Simulation summary

Cs2AgSbF6 (Fm-3m)
functional: PET-OMAD-S (machine-learned potential)
volume per atom: 19.6 Å³ per atom

Ba2Si3O8 (C2/m)
functional: HSE
calculated density: 4.570 g/cm3
average distance from each atom to its closest neighbor: 1.765 Å
length of lattice vector a: 12.08 Å
lattice constant b: 6.612 Å
c-axis lattice parameter: 4.736 Å
β angle of the conventional unit cell: 110.7 degrees
measured: Ba2Si3O8 (orthorhombic): density = 3.93 g/cm³

Fe6CSi2 (P-62m), no spin
functional: LDA
remark: doubtful: it includes the strain energy of another functional's geometry
total energy with respect to the ferromagnetically initialised solution: 13.72 meV per Fe atom

tetragonal InBa2O4 (I4/mmm, #139)
functional: GGA-PBEsol
stiffness matrix element C33: 172.5 GPa
stiffness matrix element C44: 39.20 GPa
polycrystalline Poisson's ratio ν (Hill average): 0.300
polycrystalline longitudinal sound velocity: 4.848 km s⁻¹
vt (polycrystal): 2.593 km s⁻¹
Debye temperature from elastic constants: 338.2 K

orthorhombic V2TaSi6 (C222, #21)
functional: SG4
formation enthalpy: -0.66 eV/atom

tetragonal FeCaSrBaO6 (P42/mmc, #131)
functional: HSE
calculated electronic band gap: 0.00 eV

Na2ScSbSe2S2 (P2/m)
functional: GGA-PBEsol
remark: doubtful
me*: 0.70 m0

trigonal Sn2Cd4SeTe5 (P3m1, #156)
functional: HSE
density of states within about 0.4 eV of the Fermi energy: 0.120 states/eV per atom

trigonal Sc3GaN3As (P3m1, #156)
functional: r²SCAN
volume per atom: 16.2 Å³ per atom

rhombohedral BaGe7P12 (R-3, #148), -1% (0001) biaxial strain
functional: HSE
calculated electronic band gap: 1.68 eV
measured: unstrained BaGe7P12 (R-3): band gap = 1.6 eV (powder, diffuse reflectance)

monoclinic Zn4Pt4MgLi3 (Cm, #8)
functional: r²SCAN
density of states within about 0.4 eV of the Fermi energy: 0.231 states/eV per atom
GH: 44.42 GPa
Hill Young's modulus EH: 118.2 GPa
polycrystalline Poisson's ratio ν (Hill average): 0.331
polycrystalline longitudinal sound velocity: 4.031 km s⁻¹
vt (polycrystal): 2.028 km s⁻¹

orthorhombic CdGePSb (I212121, #24)
functional: PET-OMat-S (machine-learned potential)
formation enthalpy: 0.01 eV/atom

NbW3Se7Te (P3m1), +3% uniaxial strain along [1-100]
functional: r²SCAN+D3(BJ)
⟨ε⊥⟩: -0.684 %

tetragonal Sn8La2SrBa5 (I4/mmm, #139)
functional: HSE12
volume per atom: 35.7 Å³ per atom

Zr2CrWTa4C8 (P-1), +1.5% biaxial strain in the (001) plane
functional: MACE-MPA-0 (machine-learned potential)
ΔE vs. the undeformed cell: 9.724 meV atom⁻¹
direction-averaged in-plane stress σip (positive for tension): 9.057 GPa

tetragonal CuNi7N2 (P4/mmm, #123)
functional: HSE12s
magnetic moment per atom: 0.46 Bohr magnetons per atom

orthorhombic CdK2SiTe4 (Fmm2, #42)
functional: r²SCAN+rVV10
volume per atom: 32.2 Å³ per atom

HfCu2Zn (P4/mmm), on the lattice of TiCu2Zn
functional: MACE-MPA-0 (machine-learned potential)
remark: doubtful: it relaxed to a cell whose proportions differ from the given one's by over 8%; without LO-TO splitting
maximum zone-center phonon frequency (no LO-TO splitting): 217 cm⁻¹

monoclinic Ba3Sb2P4 (C2/c, #15)
functional: r²SCAN
volume per atom: 32.3 Å³ per atom

rhombohedral SnHgSe (R3m, #160)
functional: SevenNet-0 (machine-learned potential)
formation enthalpy: -0.20 eV/atom

cubic CoCr2 (Fd-3m, #227)
functional: LDA
calculated electronic band gap: 0.00 eV

PbSnZnSe3 (I4mm)
functional: GGA-PBEsol
density of states within about 0.2 eV of the Fermi energy: 0.141 states/eV per atom

orthorhombic Ti4CN3 (Cmmm, #65)
functional: r²SCAN
length of lattice vector a: 6.028 Å
lattice constant b: 8.531 Å
c-axis lattice parameter: 3.011 Å
calculated density: 5.266 g/cm3
average distance from each atom to its closest neighbor: 2.121 Å
shortest Ti nearest-neighbour distance: 2.108 Å

tetragonal Ir6CrZr (P4/mmm, #123)
functional: MACE-MPA-0 (machine-learned potential)
volume per atom: 15.0 Å³ per atom